Ti3CrN4 (R-3m, No. 166)
functional: HSE06
largest single-site spin moment (m_max): 2.611 μ_B

MnSe2 (manganese diselenide) (P-3m1, No. 164), uud state
functional: MGGAC
largest single-site spin moment (m_max): 3.329 μ_B
lab value: MnSe2 (pyrite, Pa-3): ordered moment = 5 μB (for Mn)

TiMn2Pt (P4/mmm), spins 90° spiral
functional: vdW-DF-cx
largest single-site spin moment (m_max): 2.068 μ_B
energy relative to the ferromagnetically initialized state: 4.148 meV per Mn atom

MnIr2Ge (Fm-3m, No. 225), cell parameters taken from ZnIr2Ge
functional: PBEsol
largest single-site spin moment (m_max): 3.595 μ_B

SrCaIrGaO6 (Cm, No. 8), -1% axial strain in the [001] direction
functional: HSE06
largest single-site spin moment (m_max): 1.228 μ_B

FePd3B4 (Pmm2), spins up-up-down
functional: r2SCAN
largest single-site spin moment (m_max): 2.232 μ_B

CdCoF5 (Immm), +2.4% shear strain between [010] and [001]
functional: r2SCAN
largest single-site spin moment (m_max): 3.263 μ_B
E_strain: -0.658 meV atom⁻¹
shear stress: 0.012 GPa

EuFCl (P4/nmm, No. 129), -1% axial strain in the [001] direction
functional: HSE06
largest single-site spin moment (m_max): 6.725 μ_B

U4Te3O4 (I4/mmm, No. 139), +4.5% axial strain in the [001] direction
functional: HSE06
largest single-site spin moment (m_max): 1.944 μ_B

2H delafossite cuprous chromite
functional: PBEsol+SOC
largest single-site spin moment (m_max): 2.816 μ_B
maximum absolute local orbital moment: 0.030 μ_B
lab value: CuCrO2 (R-3m): ordered moment = 2.8 μB (single crystal, for Cr, 5 K, neutron diffraction)

HMnOCl (Cmc2_1, No. 36)
functional: SOGGA11
largest single-site spin moment (m_max): 4.526 μ_B

FeCoO4 (Imm2, No. 44)
functional: HSE06
largest single-site spin moment (m_max): 1.794 μ_B